Calculated properties

At the MACE-MPA-0 (machine-learned potential) level, C54 TiGe₂ shows an E_form of -0.43 eV atom⁻¹.

According to BEEF-vdW, Hg₂SnGeAsP₃ (P1) has an E_form of 0.10 eV atom⁻¹.

At the r2SCAN+D3(BJ) level, a freestanding sheet of LuHCl (R3̄m) (number of layers: 1) shows an E_form of -1.59 eV atom⁻¹.

According to PBEsol, Li₄AlGa₃Se₈ (lithium aluminum gallium selenide) (I4̄m2) has an E_form of -0.91 eV atom⁻¹.

At the rev-vdW-DF2 level, Al3BAs2P2 (Cm) shows an E_form of -0.36 eV atom⁻¹.

At the PBEsol level, Mg₆STe₃Se₂ (C2/m) shows an E_form of -1.04 eV atom⁻¹.

At the r2SCAN level, Sc₆Zr₃S₂O (C2/m) shows an E_form of -1.12 eV atom⁻¹.

According to PBEsol, Sn3Si2CGe4 (C2) has an E_form of 0.17 eV atom⁻¹.

According to rev-vdW-DF2, In₂Ga₄TeS₃Se₂ (Cm) has an E_form of -0.52 eV atom⁻¹.

According to MACE-MPA-0 (machine-learned potential), intermetallic IrRhNi₂Al₄ (R3̄m) has an E_form of -0.81 eV atom⁻¹.

At the SCAN+rVV10 level, Cd₃HgZn₂Te₆ (cadmium mercury zinc telluride) (P3m1) (remark: doubtful: it includes the strain energy of another functional's geometry) shows an E_form of -0.37 eV atom⁻¹.

At the SCAN+rVV10 level, Rh₂Si (rhodium silicide) (Pnma) (remark: doubtful: it includes the strain energy of another functional's geometry) shows an E_form of -0.81 eV atom⁻¹.

According to BEEF-vdW, intermetallic Ti₆CuGa₂ (P6̄2m) has an E_form of -0.23 eV atom⁻¹.

At the PBEsol level, intermetallic Ni₃Al (Pmmn) shows an E_form of -0.42 eV atom⁻¹. In the lab, Ni3Al (Pm-3m) shows a formation enthalpy of -162 kJ/mol (solution calorimetry).

According to LDA, La₂CoSi (lanthanum cobalt silicide) (R3m) (remark: doubtful: it includes the strain energy of another functional's geometry) has an E_form of -0.45 eV atom⁻¹.

According to vdW-DF-cx, CaZnSbH (R3m) (remark: doubtful: it includes the strain energy of another functional's geometry) has an E_form of -0.53 eV atom⁻¹.

According to rev-vdW-DF2, intermetallic Pd₃Sn (I4/mmm) (remark: doubtful: it includes the strain energy of another functional's geometry) has an E_form of -0.50 eV atom⁻¹.

According to r2SCAN+D3(BJ)-ATM, HgTl₂SnI₄ (mercury thallium tin iodide) (C2/m) (remark: doubtful: it includes the strain energy of another functional's geometry) has an E_form of -0.73 eV atom⁻¹.

According to MACE-MPA-0 (machine-learned potential), SrRh₂O₆ (strontium rhodium oxide) (P3̄1m) has an E_form of -1.33 eV atom⁻¹.

At the BEEF-vdW level, CaLa₂CBi (P4/mmm) (remark: doubtful: it includes the strain energy of another functional's geometry) shows an E_form of -0.52 eV atom⁻¹.

According to SevenNet-l3i5 (machine-learned potential), IrRuNi₆Ge₂Si₆ (R3) has an E_form of -0.44 eV atom⁻¹.

According to PET-OMat-S (machine-learned potential), intermetallic Cr₅Mn (Cmmm) has an E_form of 0.01 eV atom⁻¹.

According to SevenNet-l3i5 (machine-learned potential), SrZnAsF (P4/nmm) has an E_form of -1.92 eV atom⁻¹.

According to r2SCAN, MnFe4PdNi4 (P4mm) (remark: doubtful: it includes the strain energy of another functional's geometry) has an E_form of -0.09 eV atom⁻¹.

At the PBEsol level, Al₂SeSTe (Cc) shows an E_form of -0.77 eV atom⁻¹.

According to PBEsol, Ga₄N₃As (Cm) has an E_form of -0.22 eV atom⁻¹.

At the optPBE-vdW level, Cd₂Hg₄S₃Se₃ (Cm) shows an E_form of -0.30 eV atom⁻¹.

At the PBEsol level, BaSr8MgLa2 (Imm2) shows an E_form of 0.12 eV atom⁻¹.

According to r2SCAN+SOC, LaPtGe3 (P2/m) (remark: doubtful: it includes the strain energy of another functional's geometry) has an E_form of -0.75 eV atom⁻¹.

According to PBEsol, K₂Ti₂O₅ (potassium titanium oxide) (C2/m) has an E_form of -2.74 eV atom⁻¹.

At the r2SCAN level, a freestanding sheet of GeP (R3̄m) (number of layers: 1) (remark: doubtful: it includes the strain energy of another functional's geometry) shows an E_form of 0.00 eV atom⁻¹.

According to PBEsol+D3(BJ), CdHg₃Mg₂O₆ (cadmium mercury magnesium oxide) (P1) has an E_form of -1.30 eV atom⁻¹.